Nb2W2S7Se (space group P3m1) by r2SCAN+D3(BJ) → unit-cell parameter a 3.260 Å, c 24.71 Å, crystallographic density Dx 6.256 g cm⁻³, avg. NN distance rNN 2.447 Å, shortest center-to-vertex distance in the Se coordination polyhedron 2.571 Å, maximum distance from Se to its first-shell neighbors 2.571 Å
β-NaFeO2-type zinc germanium dinitride, uniaxial strain ε = +2% along [001] by DFT-r2SCAN → unit-cell parameter a 5.433 Å, unit-cell parameter b 6.407 Å, c 5.297 Å, crystallographic density Dx 5.980 g cm⁻³, avg. NN distance rNN 1.905 Å, shortest center-to-vertex distance in the Ge coordination polyhedron 1.860 Å [experimental value: ZnGeN2 (ordered orthorhombic, wurtzite-derived, Pna21): a = 6.44, b = 5.467, c = 5.191 Å (Pna21 setting, x-ray diffraction, on the paper's own axes)]
C5H4N2O3Se2 (space group P-1, triclinic), 1.5 GPa by HSE06+D3 → unit-cell parameter a 5.850 Å, unit-cell parameter b 7.361 Å, c 8.993 Å, crystallographic density Dx 2.801 g cm⁻³, avg. NN distance rNN 1.247 Å, shortest center-to-vertex distance in the C coordination polyhedron 1.213 Å
Ni2CuIn5 intermetallic (space group Imm2, orthorhombic), 12 GPa by DFT-r2SCAN (remark: doubtful: the k-mesh, or the interpolation on it, may be too coarse) → unit-cell parameter a 2.986 Å, unit-cell parameter b 4.164 Å
CrRh3 intermetallic (space group Pm-3m, cubic) by DFT-PBEsol → unit-cell parameter a 3.739 Å, crystallographic density Dx 11.46 g cm⁻³, avg. NN distance rNN 2.644 Å, shortest center-to-vertex distance in the Rh coordination polyhedron 2.644 Å, maximum distance from Rh to its first-shell neighbors 2.644 Å
lithium yttrium titanium oxide LiYTi2O6 (space group R3, rhombohedral) by DFT-HSE06 → unit-cell parameter a 5.275 Å, c 13.50 Å, crystallographic density Dx 4.404 g cm⁻³, avg. NN distance rNN 1.925 Å, shortest center-to-vertex distance in the Y coordination polyhedron 2.216 Å, maximum distance from Y to its first-shell neighbors 2.361 Å
WMoSi3C5 (space group R3m, rhombohedral), biaxially strained by -1.5% in the (0001) plane by DFT-r2SCAN → unit-cell parameter a 3.052 Å, c 41.34 Å, crystallographic density Dx 6.337 g cm⁻³, avg. NN distance rNN 1.904 Å, shortest center-to-vertex distance in the Mo coordination polyhedron 2.006 Å, maximum distance from Mo to its first-shell neighbors 2.116 Å
Rh4Sb4SeS3 (space group R3, rhombohedral) by DFT-HSE06 → unit-cell parameter a 8.597 Å, c 10.44 Å, crystallographic density Dx 8.008 g cm⁻³, avg. NN distance rNN 2.478 Å, shortest center-to-vertex distance in the Sb coordination polyhedron 2.494 Å, maximum distance from Sb to its first-shell neighbors 2.590 Å
Zr4MoIr3 intermetallic (space group I4/mmm, tetragonal) by DFT-r2SCAN → unit-cell parameter a 4.696 Å, c 12.96 Å, crystallographic density Dx 12.06 g cm⁻³, avg. NN distance rNN 2.851 Å
La2ZnIrO6 (space group P21/c), at 2.5 GPa by DFT-r2SCAN → unit-cell parameter a 5.566 Å, unit-cell parameter b 5.707 Å, c 9.599 Å, crystallographic density Dx 8.405 g cm⁻³, avg. NN distance rNN 2.099 Å, shortest center-to-vertex distance in the La coordination polyhedron 2.395 Å [experimental value: La2ZnIrO6 (P21/c): a = 5.59, b = 5.698 Å (powder XRD, on the paper's own axes)]
chromium nickel boride Cr2Ni21B6 (space group Fm-3m, cubic) by DFT-PBE → unit-cell parameter a 10.44 Å
CH3Cl3Sn (space group Pnma, orthorhombic), 2 GPa by r2SCAN+D3(BJ) → unit-cell parameter a 6.083 Å, unit-cell parameter b 9.008 Å, c 9.775 Å, crystallographic density Dx 2.978 g cm⁻³, avg. NN distance rNN 1.683 Å, shortest center-to-vertex distance in the C coordination polyhedron 1.083 Å [experimental value: CH3Cl3Sn (Pnma): a = 6.411, b = 9.564, c = 10.637 Å (293 K, diffraction, on the paper's own axes)]